Computed values

BaMgF4 (Cmcm) was studied in DFT (PBEsol), where its Debye temperature Θ_D from the average sound velocity equals 359.5 K. In the lab, BaMgF4 (orthorhombic, Cmc21) shows a Debye temperature of 367.4 K (293 K, from elastic constants, Hill average of measured single-crystal constants, ultrasonic pulse).
Within DFT (r2SCAN), MnFeCo3Ni3 (Cccm) is found to have a total magnetic moment per atom of 1.70 Bohr magnetons per atom.
Within DFT (PBEsol), Co2Ge (Pnma, #62) (ε_[010] = -1.6%, uniaxial) is found to have an a-axis length of 4.970 Å, a lattice parameter b of 3.710 Å, a unit-cell parameter c of 7.175 Å, a crystal density of 9.564 g/cm^3, a mean nearest-neighbor separation of 2.332 Å and a smallest first-neighbour distance of germanium of 2.316 Å. In experiments on Co2Ge (orthorhombic Co2Si-type, Pnma), a = 5.02, b = 3.82, c = 7.26 Å (XRD, on the paper's own axes). In experiments on unstrained Co2Ge (hexagonal, P63/mmc), the density is 8.91 g/cm³.
Within hybrid DFT (HSE06), rutile NbO2 is found to have a mean density of states in a window of roughly ±0.2 eV centred on E_F of 0.316 states/eV per atom, a Voigt–Reuss–Hill shear modulus of 119.1 GPa, a Young's modulus (Voigt–Reuss–Hill average) of 311.5 GPa, a relative energy E_rel (reference: I41/a structure) of 76.69 meV per atom, an isotropic Poisson ratio (VRH) of 0.308 and a longitudinal wave speed c_L in a polycrystal of 8.485 km/s. Experiment gives NbO2 (tetragonal, I41/a) a shear modulus of 97.19 GPa (296 K, Hill average from single-crystal constants, ultrasonic pulse), a Poisson's ratio of 0.318 (298 K, Hill average from single-crystal constants, ultrasonic pulse) and a longitudinal speed of sound of 7.877 km/s (298 K, Hill average from single-crystal constants, ultrasonic pulse).
Cr2Se2ClI (Pmm2, #25) (+3% equibiaxial strain in (001), other strain components zero) was studied in MVS, where its total magnetic moment per atom equals 1.00 Bohr magnetons per atom.
K4HClBr2 (P2/m, #10) was studied in hybrid DFT (HSE06), where its computed E_g equals 4.98 eV.
Within DFT-LDA, ordered Mg0.5Cd0.5Se (Amm2, #38) (cell parameters taken from MgCdTe2) is found to have an electron effective mass m* of 0.16 m0.
InAl3P3Sb (Pmm2, #25) (+2% axial strain along [001] at fixed cross-section) was studied in DFT-LDA (remark: doubtful), where its hole eff. mass (directional harmonic avg.) equals 0.228 m0.
Within AM05, Ti2Ir6B (Fm-3m) (remark: doubtful: it includes the strain energy of another functional's geometry) is found to have an E_form of -0.69 eV per atom.
Within DFT (PBEsol), SrSbO3 (C2/m, #12) (cell parameters taken from SrBiO3) is found to have a photon energy at which the absorption coefficient reaches 10 μm⁻¹ of 1.752 eV, a reflectance at 589 nm of 34.19 %, a refractive index at 589 nm of 2.438, an extinction coefficient at 589 nm of 1.732, a refractive index at 193 nm of 1.803 and an extinction coefficient at 193 nm of 1.160.
Within optPBE-vdW, KBaMo6Te6 (P-6, #174) is found to have an E_form of -0.56 eV per atom.
Within hybrid DFT (HSE06), BeZn5S4Te2 (P3m1, #156) is found to have a computed lowest direct bandgap of 1.296 eV.
Within hybrid DFT (HSE06), Cs2TaCl4I2 (I4/mmm) is found to have an E_form of -1.54 eV per atom.
Within SevenNet-l3i5 (machine-learned potential), VMo2C2 (R-3m, #166) is found to have a Voigt–Reuss–Hill shear modulus of 86.14 GPa, a Young's modulus (Voigt–Reuss–Hill average) of 233.2 GPa, a second-order elastic constant C11 of 371.0 GPa, a second-order elastic constant C12 of 186.2 GPa, a second-order elastic constant C13 of 220.8 GPa and a second-order elastic constant C33 of 404.8 GPa.
Within WC, NbIrCoCu (F-43m) is found to have a computed E_g of 0.00 eV.
CsKMgPb (P2_1/m, #11) was studied in DFT (r2SCAN), where its bulk modulus equals 12 GPa.
Within SevenNet-0 (machine-learned potential), LiY2OsO6 (P2_1/c, #14) is found to have a Voigt–Reuss–Hill shear modulus of 42.41 GPa, a Young's modulus (Voigt–Reuss–Hill average) of 112.0 GPa, an isotropic Poisson ratio (VRH) of 0.321, a longitudinal wave speed c_L in a polycrystal of 4.915 km/s, a speed of sound (shear waves, polycrystal) of 2.524 km/s and a Debye temperature Θ_D from the average sound velocity of 370.2 K.
Ca4In4AsP3 (Pm, #6) was studied in DFT (r2SCAN), where its mean density of states in a window of roughly ±0.4 eV centred on E_F equals 0.221 states/eV per atom.
Within DFT-LDA, Pb2HfS4 (Pbam, #55) (remark: doubtful: it includes the strain energy of another functional's geometry) is found to have an E_form of -1.04 eV per atom.
Within DFT (r2SCAN), Hf2TiS6 (P-31m, #162) (remark: doubtful: it includes the strain energy of another functional's geometry) is found to have an E_form of -1.71 eV per atom.
TaTi2SiC4 (P3m1, #156) was studied in DFT (r2SCAN), where its average volume per atom equals 12.7 Å^3/atom.
WCo3 (Pm-3n, #223) was studied in PET-OMat-S (machine-learned potential), where its Voigt–Reuss–Hill shear modulus equals 40.49 GPa, its Young's modulus (Voigt–Reuss–Hill average) equals 114.9 GPa, its second-order elastic constant C11 equals 398.7 GPa, its second-order elastic constant C12 equals 153.3 GPa, its second-order elastic constant C44 equals 14.90 GPa and its isotropic Poisson ratio (VRH) equals 0.419.
MnCo2Ge (Fm-3m) (-1.5% biaxial strain in the (001) plane) was studied in MS-PBEl, where its mean density of states in a window of roughly ±0.2 eV centred on E_F equals 0.326 states/eV per atom, its avg. Fermi velocity v_F equals 4.950 10⁵ m/s, its spin polarization near E_F equals 98.10 %, its largest atomic spin magnetic moment equals 3.111 Bohr magnetons, its elastic strain energy equals 4.649 meV per atom and its mean in-plane stress σ_∥ (positive = tensile) equals -4.324 GPa. As measured, unstrained MnCo2Ge (Fm-3m) has an ordered moment of 3.25 μB (for Mn, XMCD).
Within DFT (r2SCAN), HfTiNi2Si2 (Amm2, #38) (+1.5% (001) biaxial strain) is found to have a d_max from Ti to its first coordination shell of 2.698 Å and an ε_zz (z normal to the (001) plane) of -1.808 %.
Within DFT (r2SCAN), KLiPb2S3 (Cm, #8) is found to have a speed of sound (shear waves, polycrystal) of 1.179 km/s and a Debye temperature Θ_D from the average sound velocity of 124.8 K.
Within r2SCAN+D3(BJ), C6H8Cl4Hg2N2 (P-1, #2) is found to have a hole eff. mass (directional harmonic avg.) of 1.358 m0, a Voigt–Reuss–Hill shear modulus of 6.05 GPa, a Young's modulus (Voigt–Reuss–Hill average) of 15.71 GPa and an isotropic Poisson ratio (VRH) of 0.299.
Within HSE06@PBE, Ba2CdS3 (Pnma, #62) ([100], [001] shear strain component = +1.8%) is found to have a computed E_g of 3.07 eV.
Within DFT (r2SCAN), HgZn3S4 (P3m1) is found to have a minimum optical phonon frequency ω_min at the Γ point (imaginary modes negative) of 28.29 cm^-1.
C36H30N4 (P-1, #2) (pressurized to 2 GPa) was studied in HSE06+D3(BJ), where its computed lowest direct bandgap equals 1.266 eV.
Within PBEsol+DMFT, PdAu6 (R-3m, #166) is found to have a max. long-lived d moment (PM state) of 0.000 Bohr magnetons, a max. d-shell μ_inst of 0.626 Bohr magnetons and a mass enhancement m*/m of 1.008.
Within DFT (r2SCAN), RhPt3 (Pm-3m) (-1.2% biaxial strain in the (001) plane) is found to have a crystal density of 19.35 g/cm^3, a mean nearest-neighbor separation of 2.729 Å, a smallest first-neighbour distance of platinum of 2.729 Å, a d_max from Pt to its first coordination shell of 2.766 Å and an ε_zz (z normal to the (001) plane) of 1.500 %.
C4Se6 (P2_1/c, #14) was studied in rVV10, where its hole eff. mass (directional harmonic avg.) equals 1.194 m0.